Calculated properties

CuAlO2 (space group P42/mmc) by DFT (r2SCAN) → enthalpy of formation -2.1 eV per atom
RbCrTe (space group P4/nmm, tetragonal) by r²SCAN+rVV10 → enthalpy of formation -0.6 eV per atom
hexagonal Gd2O2S (space group P-3m1) by r²SCAN+rVV10 → enthalpy of formation -3.5 eV per atom; vs experiment: formation enthalpy -1744 kJ/mol, or -3.615 eV/atom (powder, average of compiled experimental values)
NiCr2O7 (space group P21) by DFT (PBE) → enthalpy of formation -1.5 eV per atom
K2NaAlH5 (space group C2/m, monoclinic) by DFT (r2SCAN) → enthalpy of formation -0.3 eV per atom
Li2MgZnP2 (space group P-4m2) by r²SCANh → enthalpy of formation -0.8 eV per atom
Cs3CuO3 (space group C2/m, monoclinic) by DFT (r2SCAN) → enthalpy of formation -1.1 eV per atom
Li3Ti4O9 (space group P1, triclinic), no spin by DFT (r2SCAN) → enthalpy of formation -3.0 eV per atom